First-principles data

Q: What does SevenNet-0 (machine-learned potential) give for the Mg-Au-Zn compound MgAuZn2 in #123?
A: The elastic modulus C44 is 8.14 GPa, the Poisson's ratio from the Hill-averaged bulk and shear moduli is 0.425, the aggregate compressional wave velocity VP is 3.131 km/s, the polycrystalline shear wave velocity is 1.133 km/s and the Debye temperature ΘD from the average sound velocity is 150.7 K.

Task: estimate the PET-MAD-S 1.6+D3(BJ) (machine-learned potential) result for Mg2AgInTe4 in I-42m.
Answer: elastic modulus C44 17.09 GPa, Poisson's ratio from the Hill-averaged bulk and shear moduli 0.370, aggregate compressional wave velocity VP 3.331 km/s, polycrystalline shear wave velocity 1.514 km/s and Debye temperature ΘD from the average sound velocity 158.2 K

Q: What does DFT-PBEsol give for Ga4Al3As3Sb4 in #160?
A: The elastic modulus C44 is 29.41 GPa, the Poisson's ratio from the Hill-averaged bulk and shear moduli is 0.265, the HV (empirical estimate) is 4.865 GPa, the aggregate compressional wave velocity VP is 4.561 km/s, the polycrystalline shear wave velocity is 2.578 km/s and the Debye temperature ΘD from the average sound velocity is 287.3 K.

Q: What does MACE-MPA-0 (machine-learned potential) give for Ca4AsSe2Cl in I4/mmm?
A: The elastic modulus C44 is 22.94 GPa, the highest Γ-point phonon frequency of the simulation cell is 201.3 cm^-1, the Poisson's ratio from the Hill-averaged bulk and shear moduli is 0.234, the aggregate compressional wave velocity VP is 4.959 km/s, the polycrystalline shear wave velocity is 2.921 km/s and the Debye temperature ΘD from the average sound velocity is 322.8 K.

Q: What does MACE-MPA-0 (machine-learned potential) give for SrNiSnGe2 (strontium nickel tin germanide) in #107?
A: The elastic modulus C44 is 28.58 GPa, the Poisson's ratio from the Hill-averaged bulk and shear moduli is 0.312, the aggregate compressional wave velocity VP is 4.133 km/s, the polycrystalline shear wave velocity is 2.160 km/s and the Debye temperature ΘD from the average sound velocity is 258.3 K.

Task: estimate the MACE-MPA-0+D3(BJ) (machine-learned potential) result for Y2O2BrI in #99 (remark: doubtful: it relaxed to a cell whose proportions differ from the given one's by over 8%).
Answer: elastic modulus C44 31.76 GPa and Poisson's ratio from the Hill-averaged bulk and shear moduli 0.217

Q: What does MACE-MPA-0 (machine-learned potential) give for Sc3Rh2Ag in P4/mmm?
A: The elastic modulus C44 is 42.82 GPa, the Poisson's ratio from the Hill-averaged bulk and shear moduli is 0.326, the aggregate compressional wave velocity VP is 4.671 km/s, the polycrystalline shear wave velocity is 2.371 km/s and the Debye temperature ΘD from the average sound velocity is 301.8 K.

Q: What does MACE-MPA-0+D3(BJ) (machine-learned potential) give for CsLiZnO2 (cesium lithium zinc oxide) in #119?
A: The elastic modulus C44 is 11.77 GPa, the Poisson's ratio from the Hill-averaged bulk and shear moduli is 0.266, the aggregate compressional wave velocity VP is 3.927 km/s, the polycrystalline shear wave velocity is 2.217 km/s and the Debye temperature ΘD from the average sound velocity is 296.3 K.

Q: What does DFT-r2SCAN give for quartz (silicon(IV) oxide) in #154?
A: The elastic modulus C44 is 59.43 GPa, the aggregate compressional wave velocity VP is 6.087 km/s, the polycrystalline shear wave velocity is 4.109 km/s and the Debye temperature ΘD from the average sound velocity is 572.9 K.
In experiments on it, the C44 is 57.94 GPa (quartz, single crystal, constant electric field), the longitudinal speed of sound is 5740 m/s (quartz, piezoelectric transducer plate), the transverse speed of sound is 4.09 km/s (295 K, Voigt-Reuss-Hill average of measured elastic constants) and the Debye temperature is 574 K (low quartz, from elastic constants, from averaged shear and compressional velocities).

Q: What does PET-OMat-S (machine-learned potential) give for CaCu2SiAs in #107?
A: The elastic modulus C44 is 51.52 GPa, the Poisson's ratio from the Hill-averaged bulk and shear moduli is 0.267, the aggregate compressional wave velocity VP is 5.248 km/s, the polycrystalline shear wave velocity is 2.960 km/s and the Debye temperature ΘD from the average sound velocity is 381.3 K.

Task: estimate the PET-OMAD-S (machine-learned potential) result for the V-Ag-Zn compound VAgZn2 in #123.
Answer: elastic modulus C44 74.76 GPa, Poisson's ratio from the Hill-averaged bulk and shear moduli 0.353, aggregate compressional wave velocity VP 4.625 km/s, polycrystalline shear wave velocity 2.202 km/s and Debye temperature ΘD from the average sound velocity 305.1 K

Task: estimate the PET-OMat-S (machine-learned potential) result for the Ba-Pd-Cu compound BaPd2Cu3 in #191.
Answer: elastic modulus C44 42.61 GPa, Poisson's ratio from the Hill-averaged bulk and shear moduli 0.316, aggregate compressional wave velocity VP 3.987 km/s, polycrystalline shear wave velocity 2.070 km/s and Debye temperature ΘD from the average sound velocity 261.9 K